Calculated properties

When SbO2 (Pna21) is measured, the band gap is 3.26 eV (powder, UV-vis absorption at room temperature). According to vdW-DF3-opt2, α-SbO2 has a calculated band gap of 2.06 eV.

Experimentally, NiAl (Pm-3m) has a shear modulus of 76 GPa, a Young's modulus of 188 GPa, a Poisson's ratio of 0.313 (polycrystal, 295 K), a C11 of 212 GPa (B2, single crystal, 298 K) and a C12 of 143.2 GPa (single crystal). At the HSE06+D3 level, B2 NiAl (Pm-3m) shows an isotropic shear modulus of 96.1 GPa, an isotropic Young's modulus of 247 GPa, an isotropic Poisson's ratio of 0.284, an elastic constant C11 of 264 GPa, an elastic constant C12 of 154 GPa and an elastic constant C13 of 154 GPa.

Measurements on HgCl (I4/mmm) find a = 4.459, c = 11 Å (tetragonal). According to BEEF-vdW, calomel (HgCl) has a lattice constant a of 4.879 Å and a lattice constant c of 11.194 Å.

According to optB88-vdW, perovskite TbMnO3 has an energy of formation of -2.94 eV/atom.

Measurements on Sc3In (P63/mmc) find a saturation moment per atom of 0.045 μB (hexagonal). At the SCAN level, hexagonal Sc3In (P63/mmc) shows a net moment of 0.43 μB/atom.

Measurements on MnPtGa (P63/mmc) find a = 4.328, c = 5.576 Å (diffraction). According to HSE06 hybrid DFT, Ni2In-type MnPtGa has a lattice constant a of 4.363 Å and a lattice constant c of 5.640 Å.

At the DFT (PBE) level, CaTaO2N (Pmc21) shows a volume of 12.5 Å³/atom.

Experiment gives Cu2MgSiS4 (Pmn21) a volume of 18.83 Å³/atom (293 K, diffraction). At the rVV10 level, Cu2MgSiS4 (Pmn21) shows a volume of 19.2 Å³/atom.

According to r2SCAN0, D022 TaPd3 (#139) has a net moment of 0.00 μB/atom.

In the lab, K2Cd(CN)4 (Fd-3m) shows a volume of 24.06 Å³/atom (diffraction). According to r2SCAN meta-GGA, spinel-type K2Cd(CN)4 has a volume of 24.2 Å³/atom.

At the r2SCAN meta-GGA level, FeGe(OH)6 (#1) shows an energy of formation of -1.26 eV/atom.

According to r2SCAN, corrected for spin-orbit coupling, Sr2SnS3F2 (#62) has an energy of formation of -2.43 eV/atom.

In the lab, HfCoSb (F-43m) shows a = 6.038 Å. At the BLYP level, half-Heusler HfCoSb (F-43m) shows a lattice constant a of 6.161 Å.

According to RPA, A15 Mo3Ga (based on the r2SCAN crystal structure) has a cohesive energy of 5.63 eV per atom.

In experiments on AlAs (F-43m), the electronic permittivity is 8.16 (zincblende). According to r2SCAN meta-GGA, zinc-blende AlAs (lattice parameters and atomic positions from r2SCAN+rVV10) has an electronic permittivity of 8.18.

Experimentally, MnS (F-43m) has a = 5.601 Å (β, zinc blende, 298 K). At the LAK level, β-MnS (#216) shows a lattice constant a of 5.631 Å.

In experiments on YMg (Pm-3m), the bulk modulus is 42 GPa (Voigt average from measured stiffnesses). According to BEEF-vdW, CsCl-type YMg has a bulk modulus of 43 GPa.

As measured, CsCl (Pm-3m) has a bulk modulus of 18.2 GPa (CsCl type, 300 K, adiabatic). At the DFT-LDA level, alpha-CsCl (Pm-3m) shows a bulk modulus of 25 GPa.

Experiment gives PbCu2O2 (C2/c) a band gap of 1.7 eV (powder, optical measurement). According to r2SCAN with independent particles and HSE06's gap, where absorption reaches 1 per μm, PbCu2O2 (#15) (based on the r2SCAN crystal structure) (remark: by direct transitions alone, 0.81 eV above the indirect gap) has a calculated optical gap of 2.40 eV.

According to HSE06 hybrid DFT, sigma-phase Ta2Al has a volume of 17.0 Å³/atom.

Measurements on PtAs2 (Pa-3) find a band gap of 0.55 eV. According to optB86b-vdW, pyrite-type PtAs2 has a calculated band gap of 0.10 eV.

At the HSEsol level, Sr2Si5N8 (#31) shows a lattice constant a of 5.670 Å, a lattice constant b of 6.796 Å and a lattice constant c of 9.280 Å.

At the BLYP level, ScOs2 (P63/mmc) shows a net moment of 0.00 μB/atom.

Experimentally, Rh2CuSn (Fm-3m) has a volume of 14.51 Å³/atom (diffraction). At the vdW-DF-cx level, Heusler Rh2CuSn shows a volume of 14.5 Å³/atom.